DFT results

Compound & Symmetry & Case & Functional & Remark & Result & experiment \\
\hline
CuSc2AlO5 & P3m1 & - & AK13 & - & optical transition energy (median) 7.516 eV & - \\
Ti$_{4}$MnCu$_{3}$ & #123 & - & MS0 & - & net magnetic moment μ 0.34 Bohr magnetons per atom & - \\
Mn$_{2}$PdNi$_{6}$ & #12 & - & SevenNet-0 (machine-learned potential) & - & ΔH$_{f}$ -0.07 eV/atom & - \\
CoPtO$_{4}$ & #109 & (001)-layered antiferromagnetic order & GGA-PBEsol & - & net magnetic moment μ 0.00 Bohr magnetons per atom & - \\
delafossite CuInO$_{2}$ & - & [0001]–[11$\bar{2}$0] shear strain: +1.12% & r²SCAN & - & strain energy 0.101 meV atom⁻¹; stress in shear 0.212 GPa & - \\
TiPtAl$_{2}$ & #123 & same cell size and shape as TiNiAl$_{2}$ & r²SCAN & - & avg. NN distance r$_{NN}$ 2.608 Å; ⟨d$_{NN}$⟩ (Pt site, 8-fold coordination) 2.577 Å & - \\
CaAlF$_{6}$ & #225 & - & PET-MAD-S 1.6 (machine-learned potential) & without LO-TO splitting & highest Γ-point phonon frequency 604 cm⁻¹ & - \\
Mg$_{2}$GeO$_{4}$ & #122 & +3% (001) biaxial strain, out-of-plane dimension fixed & HSE & - & theoretical minimum direct energy gap 4.834 eV; strain energy 15.44 meV atom⁻¹; ⟨σ$_{∥}$⟩ (tension positive) 6.817 GPa & Mg2GeO4 (spinel, Fd-3m): optical gap 5.1 eV (film, spectroscopic ellipsometry) \\
ZrPt6Ag & P4/mmm & -1.2% biaxial strain in the (001) plane & HSE & - & D(E) averaged from about 0.2 eV below to about 0.2 eV above E$_{F}$ 0.578 states/eV per atom & - \\
Pt$_{4}$SiGe$_{3}$ & #6 & +1% isotropic strain within the (100) plane & r²SCAN & - & longest Pt–neighbour distance in the first coordination sphere 3.103 Å; out-of-plane strain normal to (100) -1.041 % & - \\
Ba2AlSnP (barium aluminum tin phosphide) & #11 & - & PBE0 & - & theoretical minimum direct energy gap 1.534 eV & - \\
NbCo$_{7}$ & #225 & - & r²SCAN & - & net magnetic moment μ 1.21 Bohr magnetons per atom & - \\
ScGaN2 & R-3m & on the lattice of InGaN2 & r²SCAN & without LO-TO splitting & highest Γ-point phonon frequency 611 cm⁻¹ & - \\
TiAg$_{3}$ & #129 & - & PET-MAD-S 1.6 (machine-learned potential) & - & ΔH$_{f}$ -0.04 eV/atom & - \\
InAlSbAs & #156 & - & SCAN & doubtful: the gap is so narrow that the bands may be inverted & m$_{e}$* 0.04 m_e & - \\
Ni5Si & P-62m & - & MACE-MPA-0 (machine-learned potential) & - & elastic constant C$_{44}$ 50.10 GPa; Poisson's ratio (Voigt–Reuss–Hill average) 0.359; aggregate compressional wave velocity V$_{P}$ 5.794 km s⁻¹; shear sound speed (polycrystalline) 2.715 km s⁻¹; Debye temperature from elastic constants 411.8 K & - \\
InBi$_{2}$ & #191 & - & optB88-vdW & - & theoretical E$_{gap}$ 0.00 eV & - \\
SrAu$_{2}$GeO$_{4}$ & #23 & - & r²SCAN & - & E$_{onset}$ (α = 10 μm⁻¹) 2.530 eV; reflectance at 589 nm 18.81 %; refractive index at 589 nm 2.521; extinction coefficient k at 589 nm 0.149; refractive index at 193 nm 2.078; extinction coefficient k at 193 nm 0.951 & - \\
Sc$_{5}$Ge$_{3}$ & #193 & +3% (0001) biaxial strain, out-of-plane dimension fixed & HSE & doubtful: the average over energy may be far from the value at the Fermi level itself, and can even change the other way & D(E) averaged from about 0.4 eV below to about 0.4 eV above E$_{F}$ 0.455 states/eV per atom & - \\
LaSO & Cmce & - & HSE & - & theoretical E$_{gap}$ 2.55 eV & band gap 2.56 eV (powder, diffuse reflectance) \\
LaBiS & #129 & -2.4% isotropic strain within the (001) plane & PET-OMat-S (machine-learned potential) & - & strain energy 18.97 meV atom⁻¹; ⟨σ$_{∥}$⟩ (tension positive) -4.706 GPa & - \\
Sc$_{2}$InTe & #194 & - & sX-LDA & - & D(E) averaged from about 0.2 eV below to about 0.2 eV above E$_{F}$ 0.522 states/eV per atom & - \\
Mn2FeCoC4 & I-4 & - & BEEF-vdW & - & D(E) averaged from about 0.2 eV below to about 0.2 eV above E$_{F}$ 0.410 states/eV per atom; electron spin polarization in an energy window around E$_{F}$ -87.38 %; largest atomic spin magnetic moment 0.791 Bohr magnetons & - \\
Sr2CaCoS6 & P21/c & - & r²SCAN+rVV10 & - & net magnetic moment μ 0.10 Bohr magnetons per atom & - \\
Ba$_{2}$CoAl & #160 & - & GGA-PBEsol & - & softest optical mode frequency at q = 0 (negative if unstable) 39.21 cm⁻¹ & - \\
Hf$_{2}$Cu$_{2}$AlSiAs$_{2}$ & #115 & - & HSE & - & D(E) averaged from about 0.2 eV below to about 0.2 eV above E$_{F}$ 0.169 states/eV per atom & - \\
BaCu$_{3}$O$_{4}$ & #65 & [100] axis strained uniaxially by -0.75% & HSE & doubtful & net magnetic moment μ 0.12 Bohr magnetons per atom & - \\
CaTiCl$_{5}$ & #15 & - & HISS & - & largest atomic spin magnetic moment 0.881 Bohr magnetons & - \\
SnGe$_{7}$SeTe$_{7}$ & #8 & - & PET-OMat-S (machine-learned potential) & - & Voigt–Reuss–Hill shear modulus 17.74 GPa; VRH Young's modulus 44.35 GPa; Poisson's ratio (Voigt–Reuss–Hill average) 0.250; aggregate compressional wave velocity V$_{P}$ 3.028 km s⁻¹; shear sound speed (polycrystalline) 1.748 km s⁻¹; Debye temperature from elastic constants 189.0 K & - \\
Sb2Se2Te & R-3m & +2% uniaxial strain along [0001], other dimensions held & B3LYP+SOC & - & theoretical minimum direct energy gap 1.107 eV & - \\
U2Ni3Al & P63/mmc & - & OFR2 & - & net magnetic moment μ 0.44 Bohr magnetons per atom & - \\
Ni$_{7}$Co & #166 & - & AM05 & - & D(E) averaged from about 0.2 eV below to about 0.2 eV above E$_{F}$ 1.603 states/eV per atom; electron spin polarization in an energy window around E$_{F}$ -69.52 %; largest atomic spin magnetic moment 1.840 Bohr magnetons & - \\